## green phase Gd211
DFT-PBEsol results
μ_spin(Gd): 6.78 Bohr magnetons
μ_spin(Cu): 0.52 Bohr magnetons

## Na₂CdGe₂S₆ [Cc], r2SCAN-optimized structure
PBEsol-1/2 results
calculated energy band gap: 3.14 eV

## K2ZnSn2Se6 [P4/ncc]
r2SCAN0 results
E_form: -0.93 eV/atom

## nantokite (copper(I) chloride)
revPBE+D3 results
cell volume per atom: 18.8 Å^3/atom
measured: volume 19.90 Å³/atom (diffraction)

## antifluorite sodium oxide
DFT-HSE06 results
E_form: -1.20 eV/atom
measured: formation enthalpy -414.22 kJ/mol, or -1.431 eV/atom (298.15 K)

## corundum-type V2O3 [R-3c]
r2SCAN+D3 results
cell volume per atom: 9.8 Å^3/atom
measured: volume 9.86 Å³/atom (diffraction)

## TiMn₂ [P6₃/mmc]
r2SCAN+D3 results
remark: in its own antiferromagnetic order
net magnetic moment μ: 0.00 Bohr magnetons per atom

## rock-salt ScN [Fm-3m]
optB86b-vdW results
lattice parameter along the a axis: 4.487 Å
measured: a = 4.5 Å (diffraction)

## AuTeI [P2₁/c]
HSE06, corrected for spin-orbit coupling results
calculated energy band gap: 1.53 eV
measured: optical gap 0.9 eV (approximate value, spectral reflectance)

## cubic barium zirconate
r2SCAN+rVV10 results
isotropic shear modulus: 103 GPa
polycrystalline Young's modulus E: 256 GPa
polycrystalline Poisson's ratio ν: 0.245
single-crystal elastic constant C11: 330 GPa
single-crystal elastic constant C12: 86.5 GPa
single-crystal elastic constant C13: 86.5 GPa
measured: shear modulus 103 GPa (cubic perovskite), Young's modulus 240.5 GPa (polycrystal, 96% dense, 298 K), Poisson's ratio 0.237 (polycrystal, 96% dense, 298 K)

## tungsten oxytetrachloride [I4]
r2SCANh results
lattice parameter along the a axis: 8.795 Å
lattice parameter c: 3.941 Å
measured: a = 8.48, c = 3.995 Å (crystal structure determination)

## hcp Hf [P63/mmc]
r2SCAN+D3 results
lattice parameter along the a axis: 3.183 Å
lattice parameter c: 5.025 Å
measured: a = 3.2, c = 5.08 Å (hcp, 298 K)

## Fe2GeO4 [Fd-3m], on the r2SCAN+U structure
r2SCAN+U with independent particles and HSE06's gap, where absorption reaches 1 per μm results
calculated optical bandgap: 3.26 eV
measured: optical gap 2.3 eV (spinel, single crystal, approximate, optical absorption edge)

## PtPb [P63/mmc]
optB88-vdW results
lattice parameter along the a axis: 4.387 Å
lattice parameter c: 5.567 Å
measured: a = 4.26, c = 5.47 Å (powder X-ray diffraction)

## zircon dysprosium vanadate
revTPSS results
incompressibility: 135 GPa
measured: bulk modulus 140 GPa (from the elastic constants)

## ErAu [Pm3̄m]
AM05 results
cell volume per atom: 21.6 Å^3/atom
measured: volume 22.08 Å³/atom (diffraction)

## TbMnO3 [Pnma]
AM05 results
remark: 4f levels left out
calculated E_g^dir: 0.44 eV
measured: smallest direct gap 1.7 eV (single crystal, 295 K, ellipsometry)

## yttrium chloride [C2/m]
r2SCAN+D4 results
lattice parameter along the a axis: 6.889 Å
b-axis lattice constant: 11.888 Å
lattice parameter c: 6.425 Å
beta: 110.66 deg
measured: a = 6.92, b = 11.94, c = 6.44 Å (diffraction, on the paper's own axes)

## uranium tetraboride [P4/mbm]
rev-vdW-DF2 results
cell volume per atom: 9.7 Å^3/atom
measured: volume 9.97 Å³/atom (diffraction)

## Ba₂BiInS₅ [Cmc2₁]
rev-vdW-DF2 results
E_form: -1.37 eV/atom

## bismuthinite (bismuth sulfide) [Pnma]
PBE+D3 results
remark: without LO-TO splitting
highest-frequency Γ mode without LO–TO splitting: 291 cm-1

## KAsSe₂ [Cc], geometry: r2SCAN-rVV10
G₀W₀@r2SCAN results
calculated energy band gap: 2.88 eV

## cotunnite-type lead bromide [Pnma]
HSE06+D3 results
E_form: -0.99 eV/atom
measured: formation enthalpy -278.7 kJ/mol (orthorhombic, 298 K)

## cubic cadmium fluoride
DFT-PBEsol results
cell volume per atom: 13.0 Å^3/atom
measured: volume 13.03 Å³/atom (diffraction)

## CsBi4Te6 [C2/m]
HSE06+D3 results
calculated E_g^dir: 0.69 eV
measured: band gap 0.08 eV (approximate)

## szomolnokite (FeSO₄·H₂O)
PBE+D3 results
remark: D3 may have made this false
isotropic shear modulus: 24.9 GPa
polycrystalline Young's modulus E: 64.2 GPa
polycrystalline Poisson's ratio ν: 0.290
single-crystal elastic constant C11: 123 GPa
single-crystal elastic constant C12: 57.6 GPa
single-crystal elastic constant C13: 31.7 GPa

## Ba2YCu3O7 [Pmmm]
DFT-PBEsol results
single-crystal elastic constant C33: 174 GPa
single-crystal elastic constant C44: 55.5 GPa
single-crystal elastic constant C66: 90.4 GPa

## xenotime terbium phosphate
RPBE results
cell volume per atom: 12.8 Å^3/atom
measured: volume 12.18 Å³/atom (diffraction)

## rock-salt YSb [Fm-3m]
revPBE+D3 results
single-crystal elastic constant C33: 175 GPa
single-crystal elastic constant C44: 22.8 GPa
single-crystal elastic constant C66: 22.8 GPa

## Ru₂VSi [Fm3̄m]
optB86b-vdW results
lattice parameter along the a axis: 5.905 Å

## La₃CuO₂S₃ [Pnma]
r2SCAN+rVV10 results
cell volume per atom: 19.1 Å^3/atom
measured: volume 19.20 Å³/atom (diffraction)

## Ca4Al6WO16 [I-43m]
HSE06, corrected for spin-orbit coupling results
E_form: -3.03 eV/atom